{"formula": "Pb2CdS3", "sg": "Cmcm", "case": "(001) surface, 11.7 Å film", "xc": "HSE06", "computed minimum direct energy gap [eV]": 2.260}
{"formula": "LiNbO3-type LiUO3", "case": "sodium substitutional on lithium, 1/8 substitution", "xc": "r²SCAN", "remark": "doubtful: it includes the strain energy of another functional's geometry", "substitution energy [eV]": 0.63}
{"formula": "RbMg4Sb3", "sg": "P4/mmm, tetragonal", "case": "neutral antimony monovacancy (4-fold site), 32-atom supercell, referenced to the pure elements", "xc": "GGA-PBEsol", "formation energy E_f [eV]": 2.56}
{"formula": "Cd3ZnHgSeTe4", "sg": "Pm", "xc": "GGA-PBEsol", "formation enthalpy [eV per atom]": -0.36}
{"formula": "Sr4RuGaO8", "sg": "Cmmm, orthorhombic", "xc": "GGA-PBEsol", "remark": "not the ground state", "K0 [GPa]": 128}
{"formula": "BeHg3S4", "sg": "I-42m", "case": "(100) surface, 8.4 Å film", "xc": "GGA-PBEsol", "surface energy per unit area [J m-2]": 0.59}
{"formula": "Cu2GeSe3", "sg": "Cmc2_1, orthorhombic", "xc": "SevenNet-0 (machine-learned potential)", "formation enthalpy [eV per atom]": -0.25, "measured": "Cu2GeSe3 (Cc): formation enthalpy -173.9 kJ/mol (powder, 298 K, EMF with a solid Cu+ electrolyte)"}
{"formula": "PtCu3", "sg": "I4/mmm, tetragonal", "case": "(100) surface, 5.6 Å thick film", "xc": "GGA-PBEsol", "surface energy per unit area [J m-2]": 2.03}
{"formula": "Sc2GaSn3", "sg": "I4_1/amd, tetragonal", "case": "(001) surface, 15.1 Å thick film", "xc": "r²SCAN+D3(BJ)", "surface energy per unit area [J m-2]": 1.12}
{"formula": "Au6AgSn", "sg": "P-6m2, hexagonal", "case": "neutral silver-on-gold antisite (site 2 of 2), 24 atoms per supercell", "xc": "HSE06", "remark": "doubtful", "electronic DOS in a window of about ±0.4 eV centered on the Fermi energy [states/eV per atom]": 0.229}
{"formula": "NdRu2Ge2", "sg": "I4/mmm, tetragonal", "case": "(100) surface, 4.2 Å thick film", "xc": "r²SCAN+rVV10", "electronic DOS in a window of about ±0.2 eV centered on the Fermi energy [states/eV per atom]": 1.030}
{"formula": "Mg2Sc2Co", "sg": "I4/mmm", "case": "(101) surface, 12.3 Å film", "xc": "LDA", "computed energy band gap [eV]": 0.00}
{"formula": "La4Zn2In", "sg": "R-3m, rhombohedral", "case": "(0001) surface, 8.4 Å thick film", "xc": "WC", "electronic DOS in a window of about ±0.2 eV centered on the Fermi energy [states/eV per atom]": 1.440}
{"formula": "Na2MnTeO6", "sg": "R3", "case": "F substituting for O (3-fold site), 1 in 24", "xc": "r²SCAN+rVV10", "total magnetic moment per cell [Bohr magnetons]": 13, "largest local magnetic moment (spin contribution) [Bohr magnetons]": 3.424}
{"formula": "LiYPo2", "sg": "R-3m, rhombohedral", "case": "(11-20) surface, 13.1 Å thick film", "xc": "r²SCAN", "EA [eV]": 3.46}
{"formula": "YPdAs2", "sg": "C2/m, monoclinic", "case": "neutral interstitial hydrogen atom, 32 atoms per supercell", "xc": "HSEsol", "remark": "doubtful: the cells may differ in a second way, such as a distortion that only some of them made, so their differences needn't come from the stated change", "electronic DOS in a window of about ±0.4 eV centered on the Fermi energy [states/eV per atom]": 0.420}
{"formula": "GaBPSb", "sg": "Cm, monoclinic", "case": "neutral boron monovacancy (site 3 of 3), 24-atom supercell, referenced to the pure elements", "xc": "rev-vdW-DF2", "remark": "doubtful: it includes the strain energy of another functional's geometry", "formation energy E_f [eV]": -0.18}
{"formula": "Rh2Pd", "sg": "I4/mmm, tetragonal", "xc": "r²SCAN+SOC", "formation enthalpy [eV per atom]": 0.07}
{"formula": "Sr2RhGa", "sg": "R3m, rhombohedral", "case": "(11-20) surface, 4.3 Å thick film", "xc": "HSE06", "WF [eV]": 2.48}
{"formula": "InAlO3", "sg": "Pnma", "case": "(100) surface, 10.5 Å film", "xc": "rSCAN", "ionization potential [eV]": 7.04}
{"formula": "Mg3Sc4Rh", "sg": "P4/mmm, tetragonal", "case": "(110) surface, 11.5 Å thick film", "xc": "GGA-PBEsol", "WF [eV]": 3.60}
{"formula": "Fe2Co3Pd3", "sg": "P3m1, trigonal", "case": "(11-20) surface, 5.3 Å thick film", "xc": "HISS", "WF [eV]": 4.50}
{"formula": "Ni3Cu", "sg": "Imm2", "xc": "mTASK", "computed energy band gap [eV]": 0.00}
{"formula": "Y2HfN3", "sg": "P-3m1, trigonal", "case": "neutral yttrium-on-hafnium antisite, 24 atoms per supercell", "xc": "HSEsol", "electronic DOS in a window of about ±0.4 eV centered on the Fermi energy [states/eV per atom]": 0.129}
{"formula": "RbMnVBr6", "sg": "P312, trigonal", "xc": "HSE06", "magnetic moment per atom [μB/atom]": 0.78}
{"formula": "AsP3", "sg": "R3m, rhombohedral", "case": "neutral phosphorus monovacancy (site 3 of 3), 64-atom supercell, As-rich conditions", "xc": "optB86b-vdW", "remark": "doubtful: it includes the strain energy of another functional's geometry", "formation energy E_f [eV]": 1.28}
{"formula": "β-Sr2SiO4", "sg": "P21/c", "case": "Cd substituting for Si, 1 in 4", "xc": "HSE06", "remark": "doubtful: two programs disagree under PBEsol", "computed maximum gap around the Fermi energy [eV]": 2.402, "computed HOMO-LUMO energy gap ΔEHL [eV]": 1.983, "total magnetic moment per cell [Bohr magnetons]": 2, "largest local magnetic moment (spin contribution) [Bohr magnetons]": 0.664}
{"formula": "YCuSi", "sg": "P-6m2", "case": "(11-20) surface, 4.1 Å film", "xc": "HSE06", "computed energy band gap [eV]": 0.00}
{"formula": "MnRhCoSi", "sg": "F-43m, cubic", "case": "(110) surface, 6.1 Å thick film", "xc": "r²SCAN", "computed energy band gap [eV]": 0.00}
{"formula": "HfRh3", "sg": "Pm-3m, cubic", "xc": "r²SCAN", "volume per atom [Å³/atom]": 15.0, "measured": "volume 14.96 Å³/atom (diffraction)"}
{"formula": "Cs2HgF5", "sg": "P4/mmm, tetragonal", "case": "neutral fluorine monovacancy (6-fold site), 32-atom supercell, referenced to the pure elements", "xc": "BEEF-vdW", "remark": "doubtful: it includes the strain energy of another functional's geometry", "formation energy E_f [eV]": 1.04}
{"formula": "Cu2GeSSe2", "sg": "Imm2, orthorhombic", "case": "(100) surface, 11.7 Å thick film", "xc": "PET-MAD-S 1.6 (machine-learned potential)", "surface energy per unit area [J m-2]": 0.35}